Q: What does PET-OMAD-S (machine-learned potential) give for alpha-WO3 in P4/ncc (+3% strain along [110], no Poisson relaxation)?
A: The minimum optical phonon frequency ω_min at the Γ point (imaginary modes negative) is -246.8 1/cm.

Q: What does LDA give for SnPtS3Se in Cm?
A: The electron band mass is 0.44 m_e.

Q: What does GGA-PBEsol give for Ba4TeO3 in Pm-3m?
A: The one-third of the trace of the high-frequency dielectric tensor is 5.362, the direction-averaged n(0) is 2.316 and the double refraction (ne − no) is 0.000.

Task: estimate the WC result for In2AlGaSe4 in P1 (remark: doubtful: it includes the strain energy of another functional's geometry).
Answer: enthalpy of formation -0.51 eV per atom

Q: What does GGA-PBEsol give for InCuSnS3 in P21/m?
A: The compression modulus is 48 GPa.

Q: What does PET-OMat-S (machine-learned potential) give for Sc3Ir2Sn3 in P-62m (remark: without LO-TO splitting)?
A: The top zone-centre optical mode is 237 1/cm.

Q: What does EV93 give for SrCaMgP2 in Cmc21?
A: The harmonic mean of the directional hole effective masses is 0.582 m_e.

Q: What does mBJ give for Sr2Mg2SiGe in Pmc21?
A: The electron band mass is 0.42 m_e.

In experiments on unstrained SiO2 (P42/mnm), the volume is 7.77 Å³/atom (300 K, diffraction).
Q: What does PET-OMAD-S+D3(BJ) (machine-learned potential) give for rutile-type SiO2 (-2% [100] uniaxial strain)?
A: The mean atomic volume is 7.7 Å³ per atom.

Q: What does HISS give for Al5P2AsN2 in I-4m2?
A: The elastic modulus C13 is 90.22 GPa, the elastic modulus C33 is 170.9 GPa, the elastic modulus C44 is 78.03 GPa, the isotropic Poisson ratio (VRH) is 0.264, the estimated Vickers hardness (empirical correlation) is 10.76 GPa and the polycrystalline P-wave velocity is 8.398 km s⁻¹.

Q: What does PET-MAD-S 1.6+D3(BJ) (machine-learned potential) give for LiTaRuPb in F-43m (remark: without LO-TO splitting)?
A: The top zone-centre optical mode is 398 1/cm.

Q: What does LDA give for Zr2N in P42/mnm?
A: The theoretical VBM–CBM gap is 0.00 eV.

Q: What does rVV10 give for H4SnP2F2 in C2/m?
A: The electron band mass is 0.25 m_e.

Q: What does r²SCAN give for ZnAgGaSe2S in P1 (remark: doubtful)?
A: The harmonic mean of the directional hole effective masses is 1.002 m_e.

Q: What does r²SCAN give for Zn2Sn2As3Sb in C2 (under biaxial strain of -1.6% in the (001) plane)?
A: The mean atomic volume is 26.3 Å³ per atom.

Q: What does GGA-PBEsol give for Ruddlesden-Popper Ba2ZrO4?
A: The ε(0) is 46.3.

Q: What does GGA-PBEsol give for NaPbSeI in R3m?
A: The mean atomic volume is 30.8 Å³ per atom.

Task: estimate the PET-MAD-S 1.6 (machine-learned potential) result for ScRhPtSn in I-4m2.
Answer: minimum optical phonon frequency ω_min at the Γ point (imaginary modes negative) 80.36 1/cm

Task: estimate the LDA result for Ti2RuSi2 in Immm (+1.6% biaxial strain in the (001) plane).
Answer: density of states N(E) averaged over approximately EF ± 0.2 eV 0.720 states/eV per atom, energy difference ΔE with respect to the unstrained lattice 9.720 meV per atom and average in-plane stress (σxx + σyy)/2 (tensile > 0) 6.919 GPa

Task: estimate the HISS+SOC result for In3GaPSb3 in Amm2.
Answer: mean atomic volume 30.5 Å³ per atom

Task: estimate the PBEsol+SOC result for FeCo2Sn4 in I4/mmm.
Answer: density of states N(E) averaged over approximately EF ± 0.2 eV 0.685 states/eV per atom, highest spin magnetic moment among all atomic sites 1.525 μ_B and largest magnitude of the atomic orbital moment μL 0.081 μ_B

Task: estimate the r²SCAN result for Ba2CaZn3O3S3 in R3 (under biaxial strain of -1.5% in the (0001) plane).
Answer: mean atomic volume 19.5 Å³ per atom

Q: What does r²SCAN give for VTa2B2 in P4/mbm?
A: The e-ph resistivity at room temperature (I ∥ ab) is 10.84 uOhm cm, the phonon-limited resistivity along the c axis at room temperature is 7.755 uOhm cm, the total EPC strength λ is 0.170 and the electronic mean free path at room temperature is 16.56 nm.

Q: What does r²SCAN give for Ru2CuAl in Pmmm?
A: The density is 9.350 g cm⁻³, the mean nearest-neighbour distance is 2.565 Å, the a is 2.968 Å, the unit cell dimension b is 2.971 Å, the unit-cell edge length c is 5.895 Å and the average distance from the Ru site to its 12 nearest neighbors is 2.696 Å.